{"compound": "Al2NP", "space_group": "P3m1", "system": "(11-20) surface, 3.5 Å film", "method": "HSE06", "calculated minimum vertical band gap [eV]": 3.738}
{"compound": "akimotoite (MgSiO₃)", "method": "r2SCAN", "calculated minimum vertical band gap [eV]": 7.219, "lab value": "MgSiO3 (enstatite, Pbca): band gap 8.8 eV (300 K, normal-incidence specular reflectance)"}
{"compound": "ZrSnS4", "space_group": "P2/m", "system": "sheet, 1 layer", "method": "LDA", "remark": "doubtful: the gap is so narrow that the bands may be crossed or inverted", "calculated minimum vertical band gap [eV]": 0.629}
{"compound": "BeZn₄Se₅ (100) surface", "space_group": "I4̄m2", "system": "film 4.0 angstroms in thickness", "method": "PBE", "calculated minimum vertical band gap [eV]": 2.496}
{"compound": "Ta₂S₅", "space_group": "C2/m", "system": "two-dimensional (2D) nanosheet, 1-layer", "method": "PBE+D3(BJ)", "calculated minimum vertical band gap [eV]": 0.291}
{"compound": "GeBiSbTe₄", "space_group": "R3m", "method": "HSE06", "calculated minimum vertical band gap [eV]": 0.820, "lab value": "GeBiSbTe4 (trigonal, R-3m): band gap 0.2 eV"}
{"compound": "WMoSe4", "space_group": "Pmma", "method": "PBE0@PBE", "calculated minimum vertical band gap [eV]": 2.221, "lab value": "WMoSe4 (alloy, P63/mmc): smallest direct gap 1.6 eV (80 K, reflectance)"}
{"compound": "Ga2PAs", "space_group": "C2/m", "system": "(100) surface, 13.1 Å film", "method": "HSE06@PBE", "calculated minimum vertical band gap [eV]": 0.705, "lab value": "GaP0.5As0.5 (alloy, F-43m): smallest direct gap 2.04 eV (polycrystal, 1e+17 carriers per cm³, 300 K, electroreflectance)"}
{"compound": "CdI2-type NiO₂", "method": "HSE06", "calculated minimum vertical band gap [eV]": 2.420}
{"compound": "M-type YTaO₄ (010) surface", "system": "film 5.5 angstroms in thickness", "method": "PBE", "calculated minimum vertical band gap [eV]": 4.042, "lab value": "bulk YTaO4 (C2/c): band gap 5.0 eV (transmittance)"}
{"compound": "wurtzite AlN (101̄0) surface", "system": "film 16.3 angstroms in thickness", "method": "HSE06@PBE", "calculated minimum vertical band gap [eV]": 4.091, "lab value": "bulk AlN (adamantine, P63mc): band gap 6.2 eV (300 K)"}
{"compound": "GaAlNAs (112̄0) surface", "space_group": "P3m1", "system": "film 7.0 angstroms in thickness", "method": "LDA", "calculated minimum vertical band gap [eV]": 0.918}
{"compound": "zinc-blende GaAs", "space_group": "F-43m", "method": "PBEsol", "calculated minimum vertical band gap [eV]": 0.458, "lab value": "band gap 1.43 eV (bulk)"}
{"compound": "Sb₂Se₂Te", "space_group": "R3̄m", "system": "two-dimensional (2D) nanosheet, thickness of 2 layers", "method": "PBEsol+D3", "calculated minimum vertical band gap [eV]": 0.447}
{"compound": "pyrite-type OsS₂ (001) surface", "system": "film 5.7 angstroms in thickness", "method": "LDA", "calculated minimum vertical band gap [eV]": 0.501}
{"compound": "demicheleite-(I) (BiSI)", "space_group": "Pnma", "method": "PW91", "calculated minimum vertical band gap [eV]": 1.822, "lab value": "smallest direct gap 1.63 eV (room-temperature photoluminescence peak)"}